compound & space group & method & result & observed \\
\hline
CaZn7O8 & P3m1 & SevenNet-l3i5 (machine-learned potential) & elastic modulus C44 32.12 GPa; Poisson's ratio (Voigt–Reuss–Hill average) 0.373; aggregate compressional wave velocity V_P 5.717 km s⁻¹; polycrystalline transverse sound velocity 2.576 km s⁻¹; Debye temperature (elastic) 367.8 K & - \\
trigonal YScInN3 & P3m1, No. 156 & PET-MAD-S 1.6 (machine-learned potential) & elastic modulus C44 88.58 GPa; Poisson's ratio (Voigt–Reuss–Hill average) 0.247; aggregate compressional wave velocity V_P 7.070 km s⁻¹; polycrystalline transverse sound velocity 4.100 km s⁻¹; Debye temperature (elastic) 579.1 K & - \\
tetragonal LaIrSi & P4/nmm, No. 129 & GGA-PBEsol & elastic modulus C44 32.94 GPa; Poisson's ratio (Voigt–Reuss–Hill average) 0.236; aggregate compressional wave velocity V_P 3.854 km s⁻¹; polycrystalline transverse sound velocity 2.264 km s⁻¹; Debye temperature (elastic) 272.5 K & LaIrSi (P213): Debye temperature 205 K (polycrystal, calorimetric, T^3 term of the low-temperature heat capacity) \\
Pd5Ge7 & I4mm & SevenNet-l3i5 (machine-learned potential) & elastic modulus C44 14.10 GPa; Poisson's ratio (Voigt–Reuss–Hill average) 0.426; aggregate compressional wave velocity V_P 4.064 km s⁻¹; polycrystalline transverse sound velocity 1.462 km s⁻¹; Debye temperature (elastic) 189.2 K & - \\
tetragonal Sr3MgIn2 & P4/mmm, No. 123 & PET-OMat-S (machine-learned potential) & elastic modulus C44 25.38 GPa; Poisson's ratio (Voigt–Reuss–Hill average) 0.220; aggregate compressional wave velocity V_P 3.472 km s⁻¹; polycrystalline transverse sound velocity 2.080 km s⁻¹; Debye temperature (elastic) 210.0 K & - \\
trigonal ordered In0.5Al1.5BSb3 & P3m1, No. 156 & PET-OMat-S (machine-learned potential) & elastic modulus C44 22.79 GPa; Poisson's ratio (Voigt–Reuss–Hill average) 0.289; calculated Vickers hardness (empirical relation) 3.960 GPa; aggregate compressional wave velocity V_P 4.264 km s⁻¹; polycrystalline transverse sound velocity 2.323 km s⁻¹; Debye temperature (elastic) 257.2 K & - \\
ZnPbP2 & I-42d & PET-OMAD-S (machine-learned potential) & elastic modulus C44 39.58 GPa; Poisson's ratio (Voigt–Reuss–Hill average) 0.291; aggregate compressional wave velocity V_P 4.120 km s⁻¹; polycrystalline transverse sound velocity 2.236 km s⁻¹; Debye temperature (elastic) 259.5 K & - \\
rhombohedral Lu2Ru3Pt & R-3m, No. 166 & SevenNet-0 (machine-learned potential) & elastic modulus C44 28.02 GPa; Poisson's ratio (Voigt–Reuss–Hill average) 0.427; aggregate compressional wave velocity V_P 4.202 km s⁻¹; polycrystalline transverse sound velocity 1.496 km s⁻¹; Debye temperature (elastic) 194.3 K & - \\